Formula	Space group	Theory	Average volume per atom [Å³ per atom]	experiment
orthorhombic VRuIr$_2$O$_8$	Immm	PET-OMat-S (machine-learned potential)	10.8	-
RuCuAl4	R-3m	PBEsol	16.2	-
orthorhombic SnSe	Pnma	LDA	25.7	SnSe (Fm-3m): volume 27.27 Å³/atom (diffraction)
tetragonal TaNbZnNi	P4mm	r2SCAN	15.0	-